Calculated properties

tetragonal PH4I in P4/nmm
functional: r2SCAN+rVV10
shear modulus of elasticity: 9.6 GPa
E: 24.3 GPa
Poisson's ratio (μ): 0.26
density: 2.98 g cm⁻³
bulk modulus: 16.9 GPa
AU: 0.91
experiment: density = 2.86 g/cm³ (tetragonal)

monoclinic ZnB2O4 in C2/c
functional: r²SCAN
shear modulus of elasticity: 68.7 GPa
E: 176 GPa
Poisson's ratio (μ): 0.28
density: 4.47 g cm⁻³
bulk modulus: 102 GPa
AU: 5.2
experiment: ZnB2O4 (phase not stated): density = 4.2 g/cm³ (single crystal)

rhombohedral SrCa2Pd8Pt in R-3m
functional: r²SCAN
shear modulus of elasticity: 44.0 GPa
E: 118 GPa
Poisson's ratio (μ): 0.33
density: 9.05 g cm⁻³
bulk modulus: 118 GPa
AU: 0.32

monoclinic Ca2SiO4 in P21/c
functional: r²SCAN
shear modulus of elasticity: 44.8 GPa
E: 116 GPa
Poisson's ratio (μ): 0.30
density: 3.04 g cm⁻³
bulk modulus: 95.6 GPa
AU: 0.39
experiment: density = 3.31 g/cm³ (β (larnite), X-ray density), bulk modulus = 103 GPa (powder); Ca2SiO4 (phase not stated): Young's modulus = 140 GPa

monoclinic Hf2TiNi2Pd2As4 in Pm
functional: r²SCAN
shear modulus of elasticity: 61.1 GPa
E: 161 GPa
Poisson's ratio (μ): 0.31
density: 9.46 g cm⁻³
bulk modulus: 142 GPa
AU: 0.13

cubic Na8TiAs4 in Fd-3m
functional: r²SCAN
shear modulus of elasticity: 15.5 GPa
E: 39.1 GPa
Poisson's ratio (μ): 0.26
density: 2.73 g cm⁻³
bulk modulus: 27.4 GPa
AU: 0.29

orthorhombic MnFe6Al5 in Cmmm
functional: r²SCAN
shear modulus of elasticity: 58.5 GPa
E: 147 GPa
Poisson's ratio (μ): 0.25
density: 5.77 g cm⁻³
bulk modulus: 89.6 GPa
AU: 6.6

triclinic C12H16O2 in P-1
functional: r2SCAN+rVV10
shear modulus of elasticity: 7.4 GPa
E: 18.3 GPa
Poisson's ratio (μ): 0.24
density: 1.35 g cm⁻³
bulk modulus: 11.4 GPa
AU: 1.1

monoclinic Yb2WO6 in P2/c
functional: r²SCAN
shear modulus of elasticity: 81.8 GPa
E: 211 GPa
Poisson's ratio (μ): 0.29
density: 9.64 g cm⁻³
bulk modulus: 168 GPa
AU: 0.22

tetragonal Sc2TiAlN in P4/mmm
functional: r²SCAN
shear modulus of elasticity: 90.1 GPa
E: 218 GPa
Poisson's ratio (μ): 0.21
density: 3.71 g cm⁻³
bulk modulus: 125 GPa
AU: 0.07

tetragonal Y4GeS3 in I4/mmm
functional: r²SCAN
shear modulus of elasticity: 59.0 GPa
E: 145 GPa
Poisson's ratio (μ): 0.23
density: 4.88 g cm⁻³
bulk modulus: 88.8 GPa
AU: 0.79

tetragonal Bi2CuO4 in I4/mmm
functional: r²SCAN
shear modulus of elasticity: 55.7 GPa
E: 148 GPa
Poisson's ratio (μ): 0.33
density: 9.44 g cm⁻³
bulk modulus: 145 GPa
AU: 1.0
experiment: Bi2CuO4 (P4/ncc): density = 8.56 g/cm³

triclinic CrTiF6 in P-1
functional: r2SCAN+U
shear modulus of elasticity: 36.4 GPa
E: 79.1 GPa
Poisson's ratio (μ): 0.09
density: 3.55 g cm⁻³
bulk modulus: 26.0 GPa
AU: 4.0

rhombohedral YPd4GaAl2 in R-3m
functional: r²SCAN
shear modulus of elasticity: 50.1 GPa
E: 132 GPa
Poisson's ratio (μ): 0.32
density: 7.89 g cm⁻³
bulk modulus: 117 GPa
AU: 0.32

Zr9Ir7In14 in Fm-3m
functional: r²SCAN
shear modulus of elasticity: 52.7 GPa
E: 137 GPa
Poisson's ratio (μ): 0.30
density: 9.99 g cm⁻³
bulk modulus: 116 GPa
AU: 0.01

Pd4InGa3 in R3
functional: r²SCAN
shear modulus of elasticity: 47.3 GPa
E: 127 GPa
Poisson's ratio (μ): 0.35
density: 9.98 g cm⁻³
bulk modulus: 137 GPa
AU: 0.09

CaY2ScBi4 in P2/m
functional: r2SCAN+rVV10
shear modulus of elasticity: 24.6 GPa
E: 64.0 GPa
Poisson's ratio (μ): 0.30
density: 7.48 g cm⁻³
bulk modulus: 54.1 GPa
AU: 2.7

La4YMg2 in R-3m
functional: r²SCAN
shear modulus of elasticity: 14.6 GPa
E: 38.1 GPa
Poisson's ratio (μ): 0.31
density: 4.91 g cm⁻³
bulk modulus: 32.8 GPa
AU: 2.4

La2Cu6P5 in I4/mmm
functional: r²SCAN
shear modulus of elasticity: 42.6 GPa
E: 113 GPa
Poisson's ratio (μ): 0.32
density: 6.39 g cm⁻³
bulk modulus: 104 GPa
AU: 0.74

InSbTe3 in R3m
functional: r2SCAN+rVV10
shear modulus of elasticity: 10.9 GPa
E: 29.3 GPa
Poisson's ratio (μ): 0.34
density: 6.40 g cm⁻³
bulk modulus: 27.7 GPa
AU: 2.1

hexagonal Sc4C2TeSe in P-6m2
functional: r²SCAN
shear modulus of elasticity: 76.8 GPa
E: 188 GPa
Poisson's ratio (μ): 0.23
density: 4.93 g cm⁻³
bulk modulus: 115 GPa
AU: 0.01

monoclinic C8H24Cl2N4 in P21/c
functional: r2SCAN+rVV10
shear modulus of elasticity: 5.7 GPa
E: 14.9 GPa
Poisson's ratio (μ): 0.30
density: 1.27 g cm⁻³
bulk modulus: 11.2 GPa
AU: 2.6

HfZr3Co8 in R3m
functional: r²SCAN
shear modulus of elasticity: 80.6 GPa
E: 209 GPa
Poisson's ratio (μ): 0.30
density: 9.21 g cm⁻³
bulk modulus: 170 GPa
AU: 0.16

monoclinic MgCrSi2O6 in C2/c
functional: r2SCAN+U
shear modulus of elasticity: 59.8 GPa
E: 152 GPa
Poisson's ratio (μ): 0.27
density: 3.48 g cm⁻³
bulk modulus: 101 GPa
AU: 1.1
experiment: bulk modulus = 133 GPa (clinopyroxene HP-C2/c, high-pressure phase)